Calculated properties

Q: What does PET-OMat-S (machine-learned potential) give for W₄Mo (space group C2/m)?
A: The volume is 16 Å³ per atom.

Task: estimate the PET-OMat-S (machine-learned potential) result for BaCaNb₂O₆ (space group P4/mmm).
Answer: volume 14 Å³ per atom

Task: estimate the GGA-PBEsol result for LaPt₃Ga₂ (space group P6/mmm) (+3% biaxial strain parallel to (0001)).
Answer: volume 19 Å³ per atom

Q: What does r2SCAN+rVV10 give for 1T-SnSe2 (space group P-3m1)?
A: The volume is 26 Å³ per atom.
As measured, SnSe2 (P-3m1) has a volume of 25.64 Å³/atom (diffraction).

Task: estimate the PET-OMat-S (machine-learned potential) result for CoNi₂RhAl₄ (space group Imma).
Answer: volume 12 Å³ per atom

Task: estimate the r²SCAN result for trigonal selenium (space group P3₁21).
Answer: volume 29 Å³ per atom
When it is measured, the volume is 26.10 Å³/atom (diffraction).

Q: What does PET-OMat-S (machine-learned potential) give for MnCoPtNi₅ (space group Pmmm) (-1.5% biaxial strain parallel to (001))?
A: The volume is 12 Å³ per atom.

Task: estimate the GGA-PBEsol result for SnGeBi₂Te₅ (space group P1).
Answer: volume 32 Å³ per atom